Fe8Pt6CoPd in P-1, #2, at 20 GPa by CHGNet 0.3.0 (machine-learned potential) → V/N 12 Å3/atom
W4Se6TeS in P1, #1 by rVV10 → V/N 23 Å3/atom
NbSi in Cmmm by DFT (PBEsol) → V/N 15 Å3/atom
Mg2LiCd3Cu2 in C222, #21 by DFT (r2SCAN) → V/N 17 Å3/atom
Lu6TaO12 in R-3, #148 by DFT (PBEsol) → V/N 13 Å3/atom
TaCrW in P-4m2 by DFT (PBEsol) → V/N 15 Å3/atom
In2Te in P63/mmc by DFT (r2SCAN) → V/N 32 Å3/atom
Zr6CSn in R-3 by r2SCAN+SOC → V/N 21 Å3/atom
CClP in I4mm by MACE-MPA-0+D3(BJ) (machine-learned potential) → V/N 35 Å3/atom
TaNbSi3C5 in P3m1, -2% uniaxial strain along [1-100] by BEEF-vdW → V/N 12 Å3/atom
VSe in P6_3/mmc, #194, uniaxial strain ε = +2.4% along [1-100] by SevenNet-l3i5 (machine-learned potential) (remark: not the ground state) → V/N 18 Å3/atom; vs experiment: unstrained VSe (P63/mmc): volume 16.59 Å³/atom (diffraction)
HfRuGe in P-6m2, #187 by DFT (PBEsol) → V/N 16 Å3/atom
Ga4Al4P5As3 in Pmm2, #25, at 8 GPa by DFT (r2SCAN) → V/N 20 Å3/atom
In6PAs2Sb3 in Cm, #8 by PET-OMat-S (machine-learned potential) → V/N 32 Å3/atom
KSrCO3F in P-6m2 by SevenNet-0 (machine-learned potential) → V/N 17 Å3/atom; vs experiment: volume 16.07 Å³/atom (293 K, diffraction)
Cd3PbTe4 in Pm-3m, #221 by DFT (PBEsol) → V/N 29 Å3/atom
W2RuCo5 in Amm2, #38, uniaxial strain ε = -1.5% along [010] by PET-OMat-S (machine-learned potential) → V/N 12 Å3/atom
Na2AlFeO4 in P2/m by MACE-MPA-0 (machine-learned potential) → V/N 10 Å3/atom
MgCd3Hg2Te6 in C2 by DFT (r2SCAN) → V/N 35 Å3/atom
Mn6ZnSn in Pm, at 4 GPa by DFT (PBEsol) → V/N 12 Å3/atom
Hf2N2Se in P63/mmc by DFT (LDA) → V/N 14 Å3/atom
EuAgTeF in P4/nmm, #129, uniaxial strain ε = +1.5% along [110] by DFT (PBEsol) → V/N 21 Å3/atom
Ti2IrGe2 in P4/mbm by MACE-MPA-0 (machine-learned potential) → V/N 15 Å3/atom
Ca2MgHgBi4 in I-4m2, #119 by MACE-MPA-0 (machine-learned potential) → V/N 30 Å3/atom
BaPdSn2 in Cmcm, #63 by PET-OMat-S (machine-learned potential) → V/N 29 Å3/atom
SrHg5P4 in P-3m1, #164 by DFT (PBEsol) → V/N 23 Å3/atom
Ta2TiSi2C5 in P3m1, #156, P3m1 ordering, 40% unlike pairs by DFT (PBEsol) → V/N 12 Å3/atom
SnGe4Se3Te2 in I4mm, #107, (110) in-plane biaxial strain of -1% by MACE-MPA-0 (machine-learned potential) → V/N 26 Å3/atom
C5H13N3O3 in P-1, #2, (001) in-plane biaxial strain of +2% by r2SCAN+rVV10 → V/N 9 Å3/atom; vs experiment: unstrained C5H13N3O3 (P-1): volume 9.02 Å³/atom (120 K, diffraction)
Ba6Re2N6O in R-3, #148, (0001) in-plane biaxial strain of -0.8% by PET-OMat-S (machine-learned potential) → V/N 23 Å3/atom
YAgS2 in C2/m by LAK → V/N 25 Å3/atom
ScPt2Ga7 in I4/mmm by DFT (r2SCAN) → V/N 17 Å3/atom